Task: estimate the PET-OMat-S (machine-learned potential) result for InGaPAs (P-4m2) (ε_biax = -2.4% in the (110) plane).
Answer: min. optical phonon freq. at Γ (imag. as negative) 53.57 1/cm

Q: What does DFT-PBEsol give for TiNb3Al2C2 (P3m1) (+1.2% biaxial strain in the (0001) plane)?
A: The V/N is 14.3 Å^3/atom.

Q: What does PET-OMat-S (machine-learned potential) give for Nb₄Pd₃P₈ (niobium palladium phosphide) (P-4m2)?
A: The min. optical phonon freq. at Γ (imag. as negative) is -126.2 1/cm.

Task: estimate the PET-MAD-S 1.6 (machine-learned potential) result for HfSnO₄ (hafnium tin oxide) (P-4m2).
Answer: V/N 11.3 Å^3/atom

Task: estimate the DFT-PBE result for β-quartz germanium dioxide (P6₂22).
Answer: calculated band-gap energy 2.58 eV
In the lab, GeO2 (rutile, P42/mnm) shows a band gap of 4.68 eV.

Q: What does DFT-PBEsol give for Ir2PtNiSi4 (Pm) (+2.4% biaxial strain in the (100) plane)?
A: The V/N is 14.4 Å^3/atom.

Task: estimate the DFT-PBE result for the Ag-Au-Cu-Sn compound Ag₃AuCu₂Sn₂ (Amm2) (under 20 GPa pressure).
Answer: V/N 15.6 Å^3/atom

Task: estimate the PBE+D3(BJ) result for tetradymite-type Sb2SeTe2 (R-3m) (+0.75% biaxial strain in the (0001) plane).
Answer: V/N 29.9 Å^3/atom
Measurements on unstrained Sb2SeTe2 (R-3m) find a volume of 30.32 Å³/atom (302 K, diffraction).

Q: What does DFT-PBE give for Co₈Ge₅Si₃ (R3)?
A: The D(E) averaged from about 0.4 eV below to about 0.4 eV above E_F is 0.469 states/eV per atom.

Q: What does rev-vdW-DF2 give for WReS₄ (tungsten rhenium sulfide) (P-6m2) (under 4 GPa pressure)?
A: The length of lattice vector a is 3.122 Å, the unit-cell parameter c is 11.80 Å, the density is 8.305 g/cc, the average nearest-neighbor distance is 2.402 Å, the shortest center-to-vertex distance in the Re coordination polyhedron is 2.401 Å and the largest Re–ligand distance in the first coordination shell is 2.401 Å.

Q: What does PET-OMAD-S (machine-learned potential) give for ZrTiSi₂ (zirconium titanium silicide) (Pmm2) (remark: doubtful)?
A: The min. optical phonon freq. at Γ (imag. as negative) is 94.34 1/cm.

Task: estimate the DFT-HSE06 result for tetragonal perovskite barium titanate (ε_biax = -1.5% in the (001) plane).
Answer: calculated direct band gap 3.880 eV
Measurements on unstrained BaTiO3 (tetragonal, P4mm) find a smallest direct gap of 3.13 eV (single crystal, 298 K, from k^2 extrapolation, optical absorption edge).

Task: estimate the DFT-r2SCAN result for NaCdSb (Pnma) (+2.4% biaxial strain in the (100) plane).
Answer: largest Cd–ligand distance in the first coordination shell 2.964 Å and strain perpendicular to the (100) plane -1.514 %

Q: What does DFT-PBEsol give for Hf₃V₂N₅ (hafnium vanadium nitride) (R-3m)?
A: The ΔE_f is -1.63 eV/atom.

Q: What does HSE06@PBE give for NaAu₃O₂ (sodium gold oxide) (P-3m1)?
A: The calculated direct band gap is 2.336 eV.

Q: What does PET-OMat-S (machine-learned potential) give for HfTi₅O₆ (hafnium titanium oxide) (P-6)?
A: The G_VRH is 142.4 GPa, the E_VRH is 349.9 GPa, the elastic stiffness c11 is 375.2 GPa, the elastic stiffness c12 is 111.6 GPa, the elastic stiffness c13 is 137.7 GPa and the elastic stiffness c33 is 412.8 GPa.

Q: What does vdW-DF-C09 give for orthorhombic cadmium diphosphide?
A: The calculated direct band gap is 1.788 eV.
When CdP2 (P43212) is measured, the band gap is 2.02 eV (single crystal, 293 K).

Task: estimate the DFT-PBEsol result for Mg₃SeTe₂ (P3m1) (ε_biax = +0.5% in the (0001) plane) (remark: without LO-TO splitting).
Answer: ω_max(Γ) 299 1/cm

Q: What does DFT-PBE give for ZrTi₄N₅ (zirconium titanium nitride) (Immm) (+2% biaxial strain parallel to (001), zero out-of-plane strain)?
A: The calculated band-gap energy is 0.00 eV.

Q: What does DFT-PBE give for the Ir-Co-Ni-Al compound IrCo₂NiAl₄ (Pmmm) (ε_biax = -0.75% in the (001) plane)?
A: The D(E) averaged from about 0.2 eV below to about 0.2 eV above E_F is 0.430 states/eV per atom, the DOS spin polarization near E_F is 16.23 % and the largest on-site spin moment is 0.351 Bohr magnetons.

Task: estimate the PET-MAD-S 1.6 (machine-learned potential) result for chalcopyrite-type zinc tin antimonide (+1.6% [001] uniaxial strain).
Answer: V/N 31.6 Å^3/atom

Task: estimate the DFT-r2SCAN result for Sb₅Sn (R32) (keeping the Au₅Sn lattice).
Answer: calculated band-gap energy 0.00 eV

Q: What does DFT-PBE give for the Nb-Ru compound NbRu (Cmmm)?
A: The V/N is 16.1 Å^3/atom.
As measured, NbRu (P4/mmm) has a volume of 15.21 Å³/atom (diffraction).

Task: estimate the DFT-r2SCAN result for the Mn-Fe-Co compound MnFeCo₂ (Cmm2).
Answer: D(E) averaged from about 0.2 eV below to about 0.2 eV above E_F 0.685 states/eV per atom, DOS spin polarization near E_F -15.93 % and largest on-site spin moment 2.952 Bohr magnetons